Formula; Space group; System; measured; Functional; Remark; Result
cadmium difluoride (CdF2); P42/mnm, no. 136; -; -; DFT (r2SCAN); -; hole mass (harmonic mean over directions) 2.401 m_e
SnSi4C5; P3m1; +4.5% uniaxial strain along [11-20], other dimensions held; -; PBE+D3(BJ); -; "hole mass (harmonic mean over directions) 0.608 m_e; energy relative to the unstrained cell 28.44 meV/atom; uniaxial stress, positive in tension 16.99 GPa"
nitratine (NaNO3); R-3c; at 2 GPa; -; DFT-PBEsol; doubtful; hole mass (harmonic mean over directions) 6.520 m_e
ordered Ge0.25Si0.75C; P3m1, no. 156; external pressure of 10 GPa; -; DFT-PBE; -; hole mass (harmonic mean over directions) 0.637 m_e
Ga2Sb2S3Te2Se; -; sheet; -; GLLB-SC; -; hole mass (harmonic mean over directions) 0.269 m_e
CuGaSSe; Cc, no. 9; -; -; PBE+D3; -; hole mass (harmonic mean over directions) 0.210 m_e
Hg6S5Se; P3m1, no. 156; -; -; TASK; doubtful: the gap is so narrow that the bands may be inverted; hole mass (harmonic mean over directions) 0.150 m_e
BInN4Sc2; Cm, no. 8; -; -; DFT (r2SCAN); -; hole mass (harmonic mean over directions) 1.184 m_e
HfZrGe2O8; I-4; -; -; DFT (r2SCAN); doubtful; hole mass (harmonic mean over directions) 1.429 m_e
CdO7Si2Sn; C2, no. 5; -; -; DFT (r2SCAN); -; hole mass (harmonic mean over directions) 1.752 m_e
GeN4PbSi; I212121, no. 24; -; -; RPBE; doubtful; hole mass (harmonic mean over directions) 2.524 m_e
GaPSe4; I-4, no. 82; -3.6% (001) biaxial strain, out-of-plane dimension fixed; -; RPBE; -; "hole mass (harmonic mean over directions) 0.786 m_e; energy relative to the unstrained cell 7.463 meV/atom; mean in-plane stress, positive in tension -1.076 GPa"
HgZnS2; P63mc; -; -; PBEsol+D3(BJ)+U; -; hole mass (harmonic mean over directions) 0.177 m_e
PbTe2Zn; P-6m2, no. 187; -; -; PBE+D3(BJ); -; hole mass (harmonic mean over directions) 0.448 m_e
Hf2O6Ti; P-3m1, no. 164; in the Hf2ZrO6 lattice; -; DFT-PBE; -; hole mass (harmonic mean over directions) 0.728 m_e
CaCdI4; C2/m, no. 12; -; -; PBE+D3(BJ); doubtful; hole mass (harmonic mean over directions) 0.673 m_e
CdPbTe2; P3m1, no. 156; -; -; rSCAN; doubtful; hole mass (harmonic mean over directions) 0.484 m_e
Mg2Zn3S4Se; R3m; +4.5% biaxial strain in the (0001) plane; -; mBJ; -; hole mass (harmonic mean over directions) 0.664 m_e
Tl2SnSe3; P-1; -; -; DFT-PBE; -; hole mass (harmonic mean over directions) 0.332 m_e
SbScSe2Te; R3m, no. 160; -; -; r²SCAN+rVV10; -; hole mass (harmonic mean over directions) 0.295 m_e
CuPt-ordered GaP0.5As0.5; -; -; -; DFT-PBE; -; hole mass (harmonic mean over directions) 0.117 m_e
MoW3S6Se2; Cm; +0.8% uniaxial strain along [001]; -; GFN1-xTB (tight binding); -; hole mass (harmonic mean over directions) 1.243 m_e
NbO10Ta2V; Amm2, no. 38; external pressure of 5 GPa; -; DFT-PBE; doubtful; hole mass (harmonic mean over directions) 1.860 m_e
Sn3S5Se; P3m1; -2.25% biaxial strain in the (0001) plane; -; r²SCAN+D3(BJ); -; hole mass (harmonic mean over directions) 0.504 m_e
O5SnW; I4mm, no. 107; -; -; DFT (LDA); doubtful; hole mass (harmonic mean over directions) 1.566 m_e
BiSSbTe2; R3m, no. 160; (0001) biaxial strain, ε = -1.2%; -; DFT (LDA); -; hole mass (harmonic mean over directions) 0.202 m_e
GeO2Pb; P4mm, no. 99; -; -; vdW-DF-cx; -; "hole mass (harmonic mean over directions) 1.211 m_e; shear modulus (Hill average) 21.66 GPa; Young's modulus (Hill average) 56.61 GPa; elastic constant C11 89.74 GPa; elastic constant C12 84.30 GPa"
ordered Sc0.5In0.5N; C2/m, no. 12; -; -; DFT-PBEsol; doubtful; hole mass (harmonic mean over directions) 0.595 m_e
Ge3Si3N8; P-6; +0.8% biaxial strain in the (0001) plane; -; DFT-PBEsol; doubtful; hole mass (harmonic mean over directions) 2.995 m_e
HgPbSe2; R3m, no. 160; -; -; GLLB-SC; -; hole mass (harmonic mean over directions) 0.812 m_e
delta-gallium monoselenide; P63mc, no. 186; uniaxial strain ε = +1% along [11-20]; GaSe (P63mc): hole mass 1.17 m_e (film, 3 layers, in the basal plane, room-temperature ARPES); r²SCAN+D3(BJ); -; "hole mass (harmonic mean over directions) 0.303 m_e; energy relative to the unstrained cell 0.669 meV/atom; uniaxial stress, positive in tension 0.930 GPa"
ordered AlP0.4As0.4Sb0.2; I-4m2, no. 119; in the Ga5P2As2Sb lattice; -; PW91; doubtful; hole mass (harmonic mean over directions) 0.404 m_e